1. SiGe in Pmma, under +1.8% shear between [010] and [100]: MACE-MPA-0 (machine-learned potential) (remark: without LO-TO splitting) highest phonon wavenumber at q = 0 (without LO–TO splitting) 413 1/cm; vs lab value: Si0.5Ge0.5 (diamond-type random alloy, Fd-3m): highest zone-centre phonon 490 cm⁻¹ (film, 300 K, Raman scattering)
2. GaBP2 in P-4m2, at the lattice parameters of AlBP2: DFT (PBE) (remark: without LO-TO splitting) highest phonon wavenumber at q = 0 (without LO–TO splitting) 660 1/cm
3. PbCaZr2O6 in Cmmm: MACE-MPA-0 (machine-learned potential) (remark: without LO-TO splitting) highest phonon wavenumber at q = 0 (without LO–TO splitting) 706 1/cm
4. trisodium vanadate (Na3VO4) in I-42m, under biaxial strain of +0.8% in the (001) plane: DFT (PBEsol) (remark: without LO-TO splitting) highest phonon wavenumber at q = 0 (without LO–TO splitting) 820 1/cm
5. HYO2 in Pmn21: DFT (PBE) (remark: without LO-TO splitting) highest phonon wavenumber at q = 0 (without LO–TO splitting) 2935 1/cm
6. Nb2MoGeSi5 in Cm: PET-OMat-S (machine-learned potential) (remark: without LO-TO splitting) highest phonon wavenumber at q = 0 (without LO–TO splitting) 371 1/cm
7. ScInN2 in R-3m, +3% equibiaxial strain in (10-10), other strain components zero: DFT (PBEsol) (remark: without LO-TO splitting) highest phonon wavenumber at q = 0 (without LO–TO splitting) 536 1/cm
8. Zr3Mg in Pm-3n: SevenNet-0 (machine-learned potential) (remark: without LO-TO splitting) highest phonon wavenumber at q = 0 (without LO–TO splitting) 221 1/cm